Simulation summary

We ran HSE03 on cuprite cuprous oxide and found that its theoretical direct band gap is 1.700 eV. Measurements on Cu2O (Pn-3m) find a band gap of 2.1 eV (direct). When the BiCdS2Br(100) surface (space group C2/m, #12) (13.2 Å film) is calculated with HSE03, the theoretical direct band gap is 1.442 eV. We ran HSE06@PBE on GeSi2N4 (space group P21/m, #11) and found that its theoretical direct band gap is 5.370 eV. When Mg3HgS2Se2 (space group P3m1, #156) is calculated with HSE06@PBE, the theoretical direct band gap is 2.099 eV. When the (10-10) surface of Li3Al2GaO6 (space group P31m) (9.3 Å film) is calculated with DFT-PBE, the theoretical direct band gap is 2.023 eV. When the (11-20) surface of Pb3S2Se (space group P-3m1) (4.2 Å film) is calculated with DFT-PBEsol, the theoretical direct band gap is 1.817 eV. We ran hybrid DFT (HSE06) on Ge2SSe (space group Pmc21, #26) (remark: doubtful: the k-mesh, or the interpolation on it, may be too coarse) and found that its theoretical direct band gap is 1.925 eV. As measured, Ge2SSe (alloy, Pnma) has a smallest direct gap of 1.38 eV (polarised absorption and photoreflectance). We ran HSE06@PBE on the NaRbF2(110) surface (space group P4/mmm, #123) (10.6 Å film) and found that its theoretical direct band gap is 6.421 eV. When the indium(I) iodide(100) surface (space group Cmcm, #63) (7.1 Å film) is calculated with DFT-PBEsol, the theoretical direct band gap is 1.562 eV. We ran DFT (r2SCAN) on PbSnSTe (space group R3m, #160) and found that its theoretical direct band gap is 0.521 eV. We ran PBE0@PBE on a sheet of boron nitride (space group P-6m2, #187) (2 layers) and found that its theoretical direct band gap is 6.652 eV. In experiments on BN (hexagonal layered, P63/mmc), the smallest direct gap is 6.36 eV (film, 300 K, photocurrent excitation spectroscopy). When arsenopyrite iron arsenic sulfide is calculated with LAK (remark: doubtful), the theoretical direct band gap is 1.014 eV. In the lab, it shows a band gap of 0.78 eV. When WMo2S6 (space group Cm) is calculated with PBE+D3(BJ), the theoretical direct band gap is 0.976 eV. When the (001) surface of alpha-cristobalite SiO2 (space group P41212) (8.8 Å film) is calculated with hybrid DFT (HSE06), the theoretical direct band gap is 5.421 eV. Experimentally, bulk SiO2 (P42/mnm) has an optical gap of 8.75 eV (single crystal, 290 K, optical absorption threshold). We ran DFT-PBEsol on the CdPb3S4(11-20) surface (space group R-3m, #166) (8.2 Å film) and found that its theoretical direct band gap is 1.520 eV. We ran hybrid DFT (HSE06) on a sheet of BiSbSeTe2 (space group C2/m, #12) (1 layer) and found that its theoretical direct band gap is 1.396 eV.